1. MoPdNi2Ge2 (P4mm): revTPSS (remark: doubtful: it includes the strain energy of another functional's geometry) ΔHf -0.32 eV atom⁻¹
2. cubic Sr₆In₂O (#225), uniaxial strain ∥ [111]: -1%: DFT-HSE06 mean density of states in a window of roughly ±0.2 eV centred on EF 1.003 states/eV per atom, strain energy 0.535 meV atom⁻¹, axial stress under uniaxial loading (tensile positive) -0.518 GPa
3. Ti6Pb2O (P-3m1): DFT-PBEsol mean density of states in a window of roughly ±0.2 eV centred on EF 0.997 states/eV per atom
4. α-boron trioxide (#152), uniaxial strain ∥ [0001]: +3%: GLLB-SC (remark: doubtful) harmonic mean of the directional hole effective masses 4.317 m0
5. lonsdaleite silicon, biaxially strained by -1.2% in the (112̄0) plane: Stillinger-Weber (force field) strain energy 3.288 meV atom⁻¹, average in-plane stress (tensile positive) -2.205 GPa
6. monoclinic NiSbSe₄ (#12), under 2 GPa pressure: r²SCAN+rVV10 computed electronic band gap 0.00 eV
7. trigonal TiTaNbN₃ (#156): PET-OMat-S (machine-learned potential) (remark: without LO-TO splitting) top zone-centre optical mode 536 1/cm
8. β-gallium(II) sulfide (#194): HSE06+D3 volume per atom 22.0 Å3/atom [experimental value: volume 21.57 Å³/atom (diffraction)]